Simulation summary

When Hf₃InN (space group Pm-3m) is calculated with HSE06 hybrid DFT, the computed band gap is 0.00 eV.
We ran DFT (PBEsol) on Na₆H₄ClF (space group C2/m) and found that its computed band gap is 3.61 eV.
When tetragonal SrHfO3 (space group I4/mcm) (-1.5% uniaxial strain along [110]) is calculated with HSE06 hybrid DFT, the computed band gap is 5.66 eV. In experiments on unstrained SrHfO3 (cubic perovskite, Pm-3m), the band gap is 6.1 eV.
When tantalum disulphide (space group P4₂/mnm) is calculated with HSE06+D3(BJ), the computed band gap is 0.00 eV.
We ran HSE12+SOC on HfNb₃In₂ (space group P1) (biaxially strained by -3% in the (001) plane) and found that its computed band gap is 0.00 eV.
We ran HISS on Ba₂Cu₄Sn₃Bi (space group P-4m2) (in the Ba₂Pd₄Sn₃Bi lattice) and found that its computed band gap is 0.00 eV.
When Ca2Ir4ZnPb3 (space group P-4m2) is calculated with DFT (PBEsol), the computed band gap is 0.00 eV.
When HfGeO4 (space group I41/a) (+2.4% biaxial strain in the (110) plane) is calculated with r2SCAN0, the computed band gap is 7.13 eV.
We ran HSE06 hybrid DFT on AuCuO (space group P21/m) (-0.5% biaxial strain in the (100) plane) and found that its computed band gap is 1.48 eV.
We ran DFT (PBEsol) on Zr₃Sn (space group I-4) and found that its computed band gap is 0.00 eV. In experiments on Zr3Sn (A15, Pm-3n), the band gap is 0 eV (a metal, no gap).
When CO2 (space group P42/mnm) (started as P41212) is calculated with evGW0@r2SCAN, the computed band gap is 11.00 eV.
We ran rev-vdW-DF2 on ScGeTe₄ (space group Cmc2₁) (under 1.5 GPa) and found that its computed band gap is 0.00 eV.
We ran DFT-LDA on In2PAs (space group Pm) (+1.5% biaxial strain in the (100) plane, other dimensions held) and found that its computed band gap is 0.00 eV.
When V4Co5Sb5 (space group I-4) is calculated with DFT-LDA, the computed band gap is 0.57 eV.
When LaAgGe₂Al (space group I-4m2) is calculated with r2SCAN meta-GGA, the computed band gap is 0.00 eV.
We ran GW (G0W0@r2SCAN) on PbHfO3 (space group R-3) and found that its computed band gap is 4.33 eV. In the lab, PbHfO3 (perovskite, Pbam) shows a band gap of 3.4 eV (optical measurement).
When C16H4Cl4P4 (space group P-1) is calculated with DFT-LDA, the computed band gap is 1.26 eV.
We ran B3PW91 on La3NdTe4Cl4 (space group Pmm2) and found that its computed band gap is 1.47 eV.
We ran HSE06 hybrid DFT on CoNi5Te8 (space group F-43m) and found that its computed band gap is 0.00 eV.
When Na₃BiSe₄ (space group C2/m) (in the Ag₃BiSe₄ lattice) is calculated with DFT (PBEsol), the computed band gap is 0.00 eV.
When NbSiC₂ (space group R3m) is calculated with r2SCAN+rVV10, the computed band gap is 0.00 eV.
We ran rev-vdW-DF2 on GeGaPSe (space group P3m1) and found that its computed band gap is 0.25 eV.
When Cu₂ZnSiSSe₃ (space group Cm) (Cm chemical order, 50% hetero-pairs) is calculated with HSE06 hybrid DFT, the computed band gap is 1.95 eV.
When Ga4AlInN6 (space group Cmmm) (-0.8% uniaxial strain along [001]) is calculated with HISS, the computed band gap is 2.09 eV.